{"compound": "RbNaZnTe2", "space_group": "C2/c, monoclinic", "method": "AM05", "calculated band gap [eV]": 1.96}
{"compound": "BaW2O6", "space_group": "P-31m, trigonal", "method": "PBEsol", "calculated band gap [eV]": 0.00}
{"compound": "SiSeS", "space_group": "Pbcm, orthorhombic", "system": "Pbcm atomic arrangement with 67% mixed pairs", "method": "DSH", "calculated band gap [eV]": 4.30}
{"compound": "CsVCl6", "space_group": "F-43m, cubic", "method": "RS-DDH", "calculated band gap [eV]": 3.60}
{"compound": "Ca2PdPtAu2Al4", "space_group": "Amm2, orthorhombic", "method": "HSE06", "calculated band gap [eV]": 0.00}
{"compound": "double perovskite Cs2NaYBr6", "system": "(001) in-plane biaxial strain of -0.8%", "method": "PBEsol", "calculated band gap [eV]": 4.14}
{"compound": "Fe2Ni9Ge", "space_group": "P4/mmm, tetragonal", "method": "HSE06", "calculated band gap [eV]": 0.00}
{"compound": "AlB4N5", "space_group": "I-4, tetragonal", "system": "+3% uniaxial deformation along [001]", "method": "TASK", "calculated band gap [eV]": 4.81}
{"compound": "Pb3Ti2O5F4", "space_group": "I4/mmm, tetragonal", "system": "at a pressure of 8 GPa", "method": "HSE06", "calculated band gap [eV]": 3.13}
{"compound": "C10H18Br2N4S2Sn", "space_group": "P-1, triclinic", "system": "under uniaxial strain of +2.4% in the [010] direction, other dimensions fixed", "method": "HISS", "remark": "doubtful: the cells may differ in a second way, such as a distortion that only some of them made, so their differences needn't come from the stated change", "calculated band gap [eV]": 4.97}
{"compound": "C20F14N4", "space_group": "P-1, triclinic", "system": "at a pressure of 3 GPa", "method": "HSE06+D3(BJ)", "calculated band gap [eV]": 2.39}
{"compound": "ScPb2TaO6", "space_group": "P4/mbm", "system": "-3% uniaxial strain along [100]", "method": "HSE06", "calculated band gap [eV]": 2.87}
{"compound": "MoPt5", "space_group": "P4/mmm", "system": "on the lattice of CrPt5", "method": "LDA", "calculated band gap [eV]": 0.00}
{"compound": "FeCo10Ni", "space_group": "Pmm2, orthorhombic", "system": "at a pressure of 5 GPa", "method": "HSEsol", "calculated band gap [eV]": 0.00}
{"compound": "In3Ga5As8", "space_group": "R3m", "system": "at 4 GPa", "method": "mBEEF", "calculated band gap [eV]": 0.40}
{"compound": "nitrogen", "space_group": "P-1, triclinic", "method": "LDA", "calculated band gap [eV]": 6.43, "experiment": "N2 (Pa-3): optical gap 8.5 eV (film, 6 K, VUV absorption)"}
{"compound": "cinnabar (mercury sulfide)", "space_group": "P3221, trigonal", "method": "LDA", "calculated band gap [eV]": 1.27, "experiment": "band gap 2.0 eV (red form)"}
{"compound": "K2CuC2O6", "space_group": "Fdd2, orthorhombic", "system": "at a pressure of 6 GPa", "method": "HSE06", "calculated band gap [eV]": 3.97}
{"compound": "Os6BSi2", "space_group": "P-62m, hexagonal", "method": "AM05", "calculated band gap [eV]": 0.00}
{"compound": "NaLiRaSnSe4", "space_group": "I-4, tetragonal", "system": "(001) in-plane biaxial strain of -0.8%", "method": "DD-r2SCANH", "calculated band gap [eV]": 3.54}
{"compound": "carbonyl sulfide", "space_group": "R3m, rhombohedral", "system": "at a pressure of 0.5 GPa", "method": "GW (G0W0 from r2SCAN)", "calculated band gap [eV]": 8.65}
{"compound": "Fe12Ga2SiGe", "space_group": "I4/mmm, tetragonal", "system": "non-spin-polarized", "method": "r2SCAN", "calculated band gap [eV]": 0.00}
{"compound": "Co4Pt5Zn", "space_group": "P4/mmm, tetragonal", "method": "HSE06", "calculated band gap [eV]": 0.00}
{"compound": "epsilon-iron monosilicide", "space_group": "P213, cubic", "method": "HSEsol", "calculated band gap [eV]": 1.42, "experiment": "band gap 0.04 eV (approximate value, correlation-induced gap)"}
{"compound": "Cd3SeTe2", "space_group": "Immm, orthorhombic", "method": "PBEsol", "calculated band gap [eV]": 0.00}
{"compound": "C6Br8O4", "space_group": "P-1, triclinic", "system": "at a pressure of 3 GPa", "method": "LDA", "calculated band gap [eV]": 1.06}
{"compound": "Sr2SH2", "space_group": "P-3m1, trigonal", "system": "[1-100]–[0001] shear strain: +4.5%", "method": "WC", "calculated band gap [eV]": 1.69}
{"compound": "Ge4Si5C3", "space_group": "P3m1", "system": "+1.6% biaxial strain in the (0001) plane, other dimensions held", "method": "LDA", "calculated band gap [eV]": 0.00}
{"compound": "In5Ga2P5As2", "space_group": "Imm2, orthorhombic", "method": "HSE06", "calculated band gap [eV]": 1.16}
{"compound": "PbGe2Br6", "space_group": "C2/m, monoclinic", "method": "LDA", "calculated band gap [eV]": 1.94}
{"compound": "magnesium pyrosulfate", "space_group": "P-1, triclinic", "method": "r2SCAN", "calculated band gap [eV]": 6.46}
{"compound": "Sr3VN3", "space_group": "Cmcm, orthorhombic", "method": "HSE06", "calculated band gap [eV]": 1.84}